First-principles data

orthorhombic perovskite CaRuO3(001) surface, 5.3 Å thick | r²SCAN+rVV10 | calculated E_gap 0.00 eV [observed: bulk CaRuO3 (Pnma): band gap 0 eV (a metal, no gap)]
PdAuSnSb, film with its surfaces parallel to the (11-20) planes, ≈8 Å thick, Sn → Si substitution at the outermost Sn sites | optB88-vdW | calculated E_gap 0.00 eV
ZrS2, film with its surfaces parallel to the (001) planes, ≈13 Å thick, S → Te substitution at the outermost S sites | DFT (PBEsol) | calculated E_gap 0.00 eV
CaZnAs (space group C2/m), (001) surface, 12.7 Å film | DFT (PBEsol) | calculated E_gap 0.54 eV